compound & space group & expt. & functional & result \\
\hline
BaIn$_2$O$_4$ & Fd-3m, No. 227 & BaIn2O4 (monoclinic, P21/c): band gap 2.8 eV (powder, diffuse reflectance) & HSE06 & computed E$_g$^dir 3.24 eV; computed E$_g$ (with SOC) 3.04 eV \\
CaNTe & P21/c & - & HSE06 & computed E$_g$^dir 2.46 eV; computed E$_g$ (with SOC) 2.14 eV; computed SOC-corrected minimum direct gap 2.24 eV \\
Na$_2$Mn$_2$Cl$_7$ & C2/m, No. 12 & - & HSE06 & computed E$_g$^dir 1.22 eV \\
La2Zr2O5Te2 & I4/mmm & - & HSE06 & computed E$_g$^dir 1.73 eV; computed E$_g$ (with SOC) 1.41 eV; computed SOC-corrected minimum direct gap 1.41 eV \\
GePN$_3$ & P2$_1$, No. 4 & - & HSE06 & computed E$_g$^dir 5.52 eV; computed E$_g$ (with SOC) 5.49 eV \\
Pb$_2$(IO$_3$)(PO$_4$) & P2$_1$/c, No. 14 & - & r2SCAN & computed E$_g$^dir 3.72 eV; computed E$_g$ (with SOC) 3.53 eV \\
Sr$_2$V$_3$O$_8$ & C2/m, No. 12 & - & GW (G0W0@r2SCAN) & computed E$_g$^dir 1.70 eV; computed E$_g$ (with SOC) 1.61 eV; absolute energy difference between the majority- and minority-spin VBMs 2.51 eV; separation of the spin-resolved conduction band edges E$_c$↑ and E$_c$↓ 0.59 eV; Z factor at the valence band edge 0.66; quasiparticle residue at the bottom of the conduction band 0.68 \\
Li2Ti3S6 & C2/m & - & HSE06 & computed E$_g$^dir 0.93 eV \\
GdYCu$_2$O$_2$Se$_2$ & P4mm, No. 99 & - & HSE06 & computed E$_g$^dir 2.44 eV \\
Na$_2$PbNiCl$_6$ & R3, No. 146 & - & HSE06 & computed E$_g$^dir 3.78 eV; computed E$_g$ (with SOC) 3.68 eV \\
double perovskite Cs2NaFeCl6 & Fm-3m & optical gap 2.48 eV (at 90 K, by optical absorption, on a single crystal) & HSE06 & computed E$_g$^dir 3.11 eV \\
C$_2$H$_6$N$_2$O & P2$_1$2$_1$2$_1$, No. 19 & - & HSE06 & computed E$_g$^dir 6.63 eV; computed E$_g$ (with SOC) 6.63 eV \\
TlBe$_2$PuF$_8$ & R-3, No. 148 & - & HSE06 & computed E$_g$^dir 3.80 eV \\
Ba2MnTaO6 & I4/mmm & - & HSE06 & computed E$_g$^dir 2.90 eV; computed E$_g$ (with SOC) 2.54 eV \\
EuYb$_2$SbI$_3$ & P4/mmm, No. 123 & - & HSE06 & computed E$_g$^dir 0.91 eV \\
K2ThI4Br2 & C2/m, #12 & - & HSE06 & computed E$_g$^dir 4.00 eV; computed E$_g$ (with SOC) 3.88 eV; computed SOC-corrected minimum direct gap 3.90 eV \\